Calculated properties

* zircon TbVO4: BEEF-vdW cell volume per atom 13.9 Å³ per atom; vs expt.: volume 13.44 Å³/atom (diffraction)
* SnP2S6 [R3, #146]: r²SCAN cell volume per atom 24.0 Å³ per atom
* Lu5Sn3 [P63/mcm, #193]: r2SCAN+rVV10 cell volume per atom 25.8 Å³ per atom
* A15 Nb3Al [Pm-3n, #223]: HSE cell volume per atom 17.2 Å³ per atom
* Ti3AlC2 [P63/mmc, #194]: rev-vdW-DF2 cell volume per atom 12.6 Å³ per atom
* BaMnF4 [Cmc21, #36]: SCAN cell volume per atom 15.7 Å³ per atom; vs expt.: volume 15.93 Å³/atom (255 K, diffraction)
* LiOH [P4/nmm]: HSE cell volume per atom 9.5 Å³ per atom; vs expt.: volume 9.08 Å³/atom (diffraction)
* EuCd2P2 [P-3m1, #164]: AM05 cell volume per atom 22.0 Å³ per atom
* AgNbO3 [Pbcm]: HSE cell volume per atom 12.3 Å³ per atom; vs expt.: volume 12.15 Å³/atom (292 K, diffraction)
* Zr5Ge3 [P63/mcm, #193]: r2SCAN+D4 cell volume per atom 19.8 Å³ per atom
* Fe2As [P4/nmm, #129]: HSE06+D3 cell volume per atom 13.7 Å³ per atom; vs expt.: volume 13.10 Å³/atom (diffraction)
* monoclinic GeP: r²SCAN cell volume per atom 22.9 Å³ per atom; vs expt.: volume 20.75 Å³/atom (90 K, diffraction)